trigonal Ag4Ga4Se7Te in P3m1, in the In4Ga4Se7Te lattice / HSE06+D3(BJ) / theoretical band gap 0.00 eV
Hf2Cr3Fe in R-3m / PBEsol+DMFT / largest lasting moment of a d shell in the paramagnet 0.498 μB / largest instantaneous moment of a d shell 2.046 μB / mass enhancement of the quasiparticles 1.413
La2FeZnO6 in R-3 / PBEsol+DMFT / largest lasting moment of a d shell in the paramagnet 3.802 μB / largest instantaneous moment of a d shell 3.954 μB
LiVPtHg in F-43m, on the lattice of LiVPtZn / HSE06 hybrid DFT / Poisson's ratio (Hill average) 0.409
Tl2Ag2SeS in Pmma / DFT (PBEsol) / theoretical band gap 0.23 eV
cubic TaTcIrAl in P-43m / optB88-vdW / density of states within about 0.4 eV of the Fermi level 0.263 states/eV per atom
tetragonal Ta4Os2NiPdSn4 in I-4 / HSE06 hybrid DFT / mean electron mass 0.59 electron masses
Sn2PtS6 in P-3m1 / PET-OMat-S+D3(BJ) (machine-learned potential) / volume 20.7 Å³ per atom
Hf2Co4MgZn in Amm2 / PET-OMat-S (machine-learned potential) / lowest optical phonon at the zone centre (negative if imaginary) 107.9 cm⁻¹
CdClI in C2/m / vdW-DF2 / mean electron mass 0.28 electron masses
Sn3InN in Pm-3m / PET-OMAD-S (machine-learned potential) / bulk modulus 64 GPa
corundum-type Mg4Ta2O9, at 6 gigapascals / r2SCAN meta-GGA / theoretical band gap 4.80 eV
orthorhombic Sn (tin) in Cmcm / DFT (PBEsol) / volume 26.9 Å³ per atom [experiment: Sn (I41/amd): volume 27.05 Å³/atom (diffraction)]
hexagonal ZrAgZn in P-62m / rev-vdW-DF2 / density of states within about 0.2 eV of the Fermi level 0.809 states/eV per atom
CaB2S4 in Cccm / r2SCAN meta-GGA / energy of formation -1.07 eV per atom
rhombohedral CdS (cadmium sulfide) in R3m, +1.5% uniaxial strain parallel to [1-100] / Stillinger-Weber (force field) / volume 25.0 Å³ per atom [experiment: unstrained CdS (F-43m): volume 24.81 Å³/atom (diffraction)]
tetragonal ThCuNO in P4/nmm / DFT (PBEsol) (remark: doubtful: the gap is so narrow that the bands may be inverted) / hole mass (harmonic mean over directions) 0.436 m_e
rhombohedral Sn3GeSi10 in R3m / r2SCAN meta-GGA (remark: doubtful: the gap is so narrow that the bands may be inverted) / hole mass (harmonic mean over directions) 0.178 m_e
tetragonal BaPt2As in I-42d / r2SCAN meta-GGA / density of states within about 0.2 eV of the Fermi level 0.276 states/eV per atom
tetragonal MnPt5Zn4 in P4/mmm / PBEsol+DMFT / largest lasting moment of a d shell in the paramagnet 3.879 μB / largest instantaneous moment of a d shell 3.986 μB
rhombohedral In3Ga4P6As in R3m, (0001) biaxial strain, ε = +3% / DFT (PBEsol) / mean electron mass 0.08 electron masses
TaIrGe in P-42m / DFT (PBEsol) / bulk modulus 198 GPa
BaPb2Te2Se in Immm / DFT (PBEsol) / theoretical smallest direct gap 1.285 eV
orthorhombic Co2Pd3Fe in Pmm2, -0.5% uniaxial strain parallel to [001] / DFT (PBEsol) / density of states within about 0.2 eV of the Fermi level 0.998 states/eV per atom / spin polarisation near the Fermi level -73.10 % / largest spin moment on one atom 3.029 μB
Zn2Ge2PAs3 in C2 / SevenNet-l3i5 (machine-learned potential) / energy of formation -0.18 eV per atom
trigonal Hg3SSe2 in P3m1 / Stillinger-Weber (force field) / volume 27.1 Å³ per atom
orthorhombic ZrCrSb in Pnma / r2SCAN meta-GGA / volume 20.0 Å³ per atom
tetragonal Y2Ni3TlGe4 in P-4m2 / r2SCAN+rVV10 / energy of formation -0.53 eV per atom
rhombohedral Ti3NiS6 in R-3, (0001) biaxial strain, ε = +0.8% / PET-MAD-S 1.6 (machine-learned potential) / volume 17.1 Å³ per atom [experiment: unstrained Ti3NiS6 (R-3): volume 16.95 Å³/atom (diffraction)]
triclinic C10H8Br2Cl2N2Pt in P-1, at 2 gigapascals / rVV10 / lowest optical phonon at the zone centre (negative if imaginary) 48.25 cm⁻¹
rhombohedral Sc2Rh4ZnPb in R-3m / r2SCAN meta-GGA / density 10.10 g/cm³ / mean distance to the nearest neighbour 2.653 Å / lattice constant a 4.473 Å / lattice constant c 22.04 Å / mean distance from the Pb site to its 8 nearest neighbours 2.780 Å
cubic FeZn6 in Fm-3m, (111) biaxial strain, ε = +1% / EV93 (remark: doubtful) / largest spin moment on one atom 1.616 μB